Computed values

When Nb10W (C2/m, no. 12) is calculated with HSEsol, the density of states N(E) averaged over approximately E_F ± 0.4 eV is 1.030 states/eV per atom.
When Cd4GeSiO8 (P2/m, no. 10) (+0.8% (010) biaxial strain) is calculated with PBEsol, the electron band mass is 0.16 m_0.
When Y2C3N6 (C2/m) (+2% uniaxial strain along [010]) is calculated with r2SCAN (remark: doubtful), the harmonic average of the effective mass of holes over crystal directions is 1.605 m_0.
When Cr3NiAl4 (P4/mmm, no. 123) is calculated with r2SCAN, the power reflection coefficient at 589 nm is 48.40 %, the n(589 nm) is 3.152, the extinction coefficient k at 589 nm is 2.682, the n(193 nm) is 2.263 and the extinction coefficient k at 193 nm is 2.193.
We ran MS-PBEl on D019 WCo3 (-1.2% (0001) biaxial strain) and found that its magnetic moment is 0.33 μB per atom.
When CoPtNi2Si5 (Imm2) (+4.5% biaxial strain in the (001) plane) is calculated with TM, the density of states N(E) averaged over approximately E_F ± 0.2 eV is 0.422 states/eV per atom.
We ran r2SCAN on CdPbSeTe (P4/nmm) (at 1 GPa) and found that its atomic volume is 29.0 A^3/atom.
When YTi2B2 (I4/mmm) (on the lattice of LaTi2B2) is calculated with r2SCAN, the calculated E_gap is 0.00 eV.
We ran SevenNet-0 (machine-learned potential) on NbNiMo4 (Cmmm) (remark: without LO-TO splitting) and found that its highest optical phonon frequency at Γ is 214 cm^-1.
When 1T-NbSe2 (P-3m1, no. 164) (uniaxially strained by -1.2% along [1-100]) is calculated with MS-PBEl, the density of states N(E) averaged over approximately E_F ± 0.2 eV is 0.569 states/eV per atom and the mean Fermi speed is 4.808 10⁵ m/s.
In experiments on CrN (Fm-3m), the volume is 8.92 Å³/atom (diffraction). When CrN (I4/mmm) is calculated with CHGNet 0.3.0 (machine-learned potential), the atomic volume is 9.0 A^3/atom.
When Ga5AsSb4 (I-4) is calculated with SevenNet-0+D3(BJ) (machine-learned potential), the elastic stiffness coefficient c44 is 20.85 GPa, the Poisson's ratio (Voigt–Reuss–Hill average) is 0.346, the empirically predicted hardness H_V is 2.576 GPa, the v_L (polycrystal) is 3.622 km/s, the polycrystalline shear wave velocity is 1.760 km/s and the Debye temperature derived from elastic moduli is 195.2 K.
We ran PBEsol on LuMn6Se8 (Fm-3m) (remark: not the ground state) and found that its density of states N(E) averaged over approximately E_F ± 0.4 eV is 0.894 states/eV per atom, its electron spin polarization in an energy window around E_F is -64.01 %, its VRH shear modulus G is 8.94 GPa, its Hill Young's modulus E_H is 25.02 GPa, its elastic stiffness coefficient c11 is 56.70 GPa and its elastic stiffness coefficient c12 is 33.86 GPa.
When Co3Au3Ag2 (Pm, no. 6) is calculated with r2SCAN, the formation energy per atom is 0.23 eV per atom.
We ran r2SCAN on Sc2Ge2O7 (Fd-3m) and found that its atomic volume is 10.1 A^3/atom.
When Sc4MgZnGa2 (P4/mmm, no. 123) is calculated with SevenNet-0 (machine-learned potential) (remark: without LO-TO splitting), the highest optical phonon frequency at Γ is 208 cm^-1.
We ran HSE06 on orthorhombic MgSiN2 (Pna21, no. 33) (under 6 GPa) and found that its strong-absorption onset (α = 10 μm⁻¹) is 6.957 eV, its power reflection coefficient at 589 nm is 10.37 %, its n(589 nm) is 1.950, its extinction coefficient k at 589 nm is 0.000, its n(193 nm) is 2.443 and its extinction coefficient k at 193 nm is 0.010.
We ran MACE-MPA-0 (machine-learned potential) on MgAg2MnO4 (P2/m, no. 10) (-2.25% (001) biaxial strain) and found that its elastic strain energy is 9.211 meV/atom and its average in-plane normal stress (+ tensile, − compressive) is -5.524 GPa.
When Ag6CdIn (P4/mmm, no. 123) is calculated with LDA, the atomic volume is 16.9 A^3/atom.
We ran r2SCAN+SOC on Ti6Y2N (P-3m1, no. 164) (under 4.5 GPa) and found that its atomic volume is 18.0 A^3/atom.
When Pd2SbTe3 (P-3m1, no. 164) is calculated with r2SCAN, the formation energy per atom is -0.32 eV per atom.
We ran r2SCAN on BaSrZr2O6 (P4/mmm, no. 123) and found that its atomic volume is 14.6 A^3/atom.
We ran HSE06 on TlMnOSe (P4/nmm, no. 129) and found that its maximum local spin moment is 4.292 μ_B.
We ran r2SCAN on Mg3LaHf2 (P4/mmm) (remark: doubtful) and found that its density of states N(E) averaged over approximately E_F ± 0.2 eV is 0.936 states/eV per atom.
When TaNb2Ru8Co (Cm, no. 8) (-1.5% (001) biaxial strain) is calculated with SCAN, the density of states N(E) averaged over approximately E_F ± 0.4 eV is 1.052 states/eV per atom.
When B4N3As (Amm2) is calculated with HSE06 (remark: doubtful), the calculated E_gap is 0.26 eV.
We ran r2SCAN on Y4Hf3Ti3O18 (Cm, no. 8) (remark: doubtful) and found that its electron band mass is 1.26 m_0.
We ran HLE16 on MgZn3Se3Te (P3m1, no. 156) and found that its electron band mass is 0.22 m_0.
When C7H9N (Fdd2, no. 43) (under 0.5 GPa) is calculated with r2SCAN+rVV10, the calculated E_gap is 4.16 eV.
When Cl (Fmmm, no. 69) is calculated with TASK, the calculated E_gap is 2.75 eV.
When Ba2TiRuO6 (P4/mmm, no. 123) (P4/mmm configuration, 33% heteroatomic pairs) is calculated with PET-OMat-S (machine-learned potential), the energy relative to the Fm-3m ordering is 18.62 meV/atom.
We ran PET-OMat-S (machine-learned potential) on Ta7Cu6 (R-3m) and found that its elastic stiffness coefficient c44 is 66.72 GPa, its Poisson's ratio (Voigt–Reuss–Hill average) is 0.331, its v_L (polycrystal) is 4.438 km/s, its polycrystalline shear wave velocity is 2.232 km/s and its Debye temperature derived from elastic moduli is 301.1 K.